First-principles data

Compound & Symmetry & experiment & Method & Atomic volume [A^3/atom] \\
\hline
monoclinic YLaO$_{4}$ & #8 & - & r2SCAN & 14 \\
tetragonal Ni$_{8}$Pd$_{2}$CoMn & #107 & - & r²SCAN+rVV10 & 11 \\
tetragonal Zn$_{3}$CuHf$_{4}$ & #123 & - & r2SCAN & 17 \\
tetragonal double perovskite WZnSr$_{2}$O$_{6}$ & - & WZnSr2O6 (Fm-3m): volume = 12.59 Å³/atom (diffraction) & r2SCAN & 12 \\
orthorhombic Pt$_{4}$Ru$_{4}$Mo$_{4}$WTa$_{3}$ & #71 & - & r2SCAN & 15 \\
trigonal NiFe$_{2}$Mn & #156 & - & r2SCAN & 12 \\
monoclinic Pt$_{5}$S$_{4}$ & #14 & - & PBEsol & 16 \\
cubic Sr$_{2}$SiGeS$_{6}$ & #225 & - & MS2 & 21 \\
trigonal ZnPd$_{2}$Y$_{3}$ & #164 & - & r²SCAN+rVV10 & 22 \\
L-Mg$_{2}$NF & - & volume = 11.00 Å³/atom (diffraction) & WC & 11 \\
tetragonal Zn$_{2}$Ag$_{2}$Ba & #139 & - & WC & 22 \\
monoclinic Cu$_{3}$Al$_{2}$Mo & #5 & - & HISS & 14 \\